SevenNet-l3i5+D3(BJ) (machine-learned potential) gives Al5 As3 P2 in #160 (remark: without LO-TO splitting) a highest zone-center phonon of 440 cm-1. GGA-PBE predicts that Al2 As1 In1 Sb2 in #44 has a formation energy of -0.23 eV/atom. GGA-PBE predicts that intermetallic Ni₂Cu₃ in #12 ((100) biaxial strain, ε = -0.75%) has a volume of 11.3 Å³/atom. LDA predicts that ScAl3O6 in P-3m1 has a hole mass (harmonic mean over directions) of 0.800 m_e. MEAM (force field) predicts that intermetallic MnFe₂Ni₉ in #123 has a lowest optical phonon at the zone centre (negative if imaginary) of 103.5 cm⁻¹. GGA-PBE predicts that SnSi4C5 in I-4m2 (+3.6% shear strain between [100] and [001]) has a lowest optical phonon at the zone centre (negative if imaginary) of 138.8 cm⁻¹. r²SCAN predicts that intermetallic Fe₄CoNi in #38 (+2.25% shear deformation between [010] and [100]) has a magnetic moment of 2.34 μB/atom. PBE+D3(BJ) gives tungsten molybdenum vanadium sulfide (WMo₂VS₈) in #156 a formation energy of -1.00 eV/atom. GGA-PBEsol predicts that Ge1 Sb1 Sc1 Se4 in #119 (+2.4% strain along [001], no Poisson relaxation) has a mean distance to the nearest neighbour of 2.737 Å, a shortest distance from Ge to its first shell of neighbours of 2.777 Å and a longest distance from Ge to its first shell of neighbours of 2.918 Å. GFN1-xTB (tight binding) predicts that titanium oxide (TiO₂) in #154 (uniaxial [1-100] strain of -0.8%) has an electron effective mass of 2.04 m_e. Measurements on unstrained TiO2 (anatase, I41/amd) find an electron mass of 1 m_e (single crystal). WC predicts that calcium aluminum hafnium oxide (CaAl₂HfO₆) in #44 (at a pressure of 9 GPa) has a theoretical smallest direct gap of 4.099 eV. PBE0@PBE predicts that Ca1 Ga1 O6 Sr1 Ta1 in #82 ((001) biaxial strain, ε = +2.4%) has a theoretical band gap of 6.76 eV. PBE+D3(BJ) predicts that Hg2 Mg1 S2 Se1 in #119 has a formation energy of -0.64 eV/atom. MACE-MPA-0 (machine-learned potential) predicts that K2 O1 S3 Y2 in #6 has a volume of 24.3 Å³/atom. GGA-PBE predicts that TiCuAl4 in Amm2 (-0.5% biaxial strain in the (001) plane) has a lattice constant a of 3.847 Å, a lattice constant b of 3.923 Å, a lattice constant c of 12.03 Å, a density of 4.013 g/cm³, a mean distance to the nearest neighbour of 2.729 Å and a shortest distance from Ti to its first shell of neighbours of 2.750 Å. GGA-PBEsol predicts that Ge1 O4 Si1 in #216 (at the lattice parameters of SnSiO₄) (remark: doubtful) has a hole mass (harmonic mean over directions) of 1.823 m_e. PET-OMat-S (machine-learned potential) gives intermetallic CoPd in #156 (uniaxial [0001] strain of -2.4%) a volume of 13.2 Å³/atom. GGA-PBEsol gives intermetallic Mn₃Fe₄Co in #12 (uniaxial [100] strain of +1%) a longest distance from Fe to its first shell of neighbours of 2.420 Å and a mean transverse strain of -0.284 %. r²SCAN+D3(BJ)-ATM gives magnesium zinc mercury telluride (MgZnHgTe₃) in #20 an electron effective mass of 0.12 m_e. HSE06@PBE gives Cl1 H1 Tl2 in #127 a theoretical smallest direct gap of 2.113 eV. GGA-PBEsol gives cinnabar HgTe (uniaxial [1-100] strain of -0.75%) an energy relative to the unstrained cell of 0.191 meV/atom and a uniaxial stress, positive in tension of -0.270 GPa. PET-OMat-S (machine-learned potential) gives Ta2O5 in Pmmn a volume of 14.1 Å³/atom. Experimentally, Ta2O5 (Pmmm) has a volume of 12.73 Å³/atom (diffraction). GGA-PBEsol predicts that tin hafnium titanium oxide (Sn₂HfTiO₆) in #107 has a lattice constant a of 5.593 Å, a lattice constant c of 8.438 Å, a density of 7.043 g/cm³ and a mean distance to the nearest neighbour of 2.011 Å. GGA-PBEsol gives lanthanum tantalum niobium oxide (La₂TaNbO₈) in #3 (uniaxial [001] strain of +0.5%) a longest distance from Nb to its first shell of neighbours of 2.234 Å and a mean transverse strain of -0.168 %.